Computed values

We ran PBE on substitutional Cu on the Ni site (Cu_Ni) in Cl3 Cs1 Ni1 (space group #194) (12.5% Cu-doped) and found that its calculated gap between filled and empty levels is 0.681 eV.
As measured, In1 Mn1 Ni2 (Fm-3m) has a volume of 13.96 Å³/atom (diffraction). When In1 Mn1 Ni2 (space group #225) is calculated with LDA, the volume is 13 Å³ per atom.
Measurements on Ge1 S1 Se1 (α) find a density of 4 g/cm³. When Ge1 S1 Se1 (space group #156) is calculated with PBE+D3(BJ), the lattice constant a is 3.508 Å, the lattice constant c is 5.821 Å, the density is 4.915 g/cm³, the mean distance to the nearest neighbour is 2.479 Å and the mean spacing of the layers is 5.821 Å.
When an As1 P1 Ta2(0 1 0) slab (space group #44) (t_film = 5.1 Å) is calculated with r²SCAN, the work function is 4.6 eV.
When a film, in (10-10) orientation, of Ag1 Au1 Sn2 (thickness ≈ 7 Å, Pd substituted for the outermost Sn) is calculated with LDA, the density of states within about 0.2 eV of the Fermi level is 0.400 states/eV per atom.
We ran PBE on Al1 B2 In3 P3 Sb3 (space group #157) and found that its hole mass (harmonic mean over directions) is 0.181 m_e.
When Ag1 Gd1 S2 (space group #160) is calculated with MACE-MPA-0 (machine-learned potential), the formation energy is -1.1 eV per atom.
We ran MACE-MPA-0 (machine-learned potential) on a Ga1 In1 O3(0001) slab (space group #148) (t_film = 18.8 Å) and found that its surface energy is 1.2 J/m².
We ran optB88-vdW on substitutional Si on the P site (Si_P) (site 1 of 2) in F3 P3 Pb2 Ti2 (space group #10) (1 of 9 replaced) (remark: doubtful: it includes the strain energy of another functional's geometry) and found that its substitution energy is 1.4 eV.
We ran r²SCAN on Br7 Cl1 H8 Sr8 (space group #99) (long dopant–dopant distance) and found that its interaction energy of the pair (negative for attraction) is -0.007 eV.
When SnGe9 (space group Cm) is calculated with PBEsol, the density of states within about 0.4 eV of the Fermi level is 0.066 states/eV per atom.
When an Os1 Zr1(1 1 0) slab (space group #221) (t_film = 11.6 Å) is calculated with PBE, the surface energy is 2.4 J/m².
When the (110) surface of PdFe3 (space group Fm-3m) (4.1 Å film) is calculated with PBEsol, the surface energy is 2.1 J/m².
We ran r²SCAN on an Al1 As3 Ga2(11-20) slab (space group #156) (t_film = 6.0 Å) and found that its ionization potential is 5.4 eV.
When an I1 P1 Zn2(11-20) slab (space group #160) (t_film = 4.0 Å) is calculated with PET-MAD-S 1.6 (machine-learned potential), the surface energy is 0.3 J/m².
When L10 PdPt is calculated with SCAN, the volume is 15 Å³ per atom.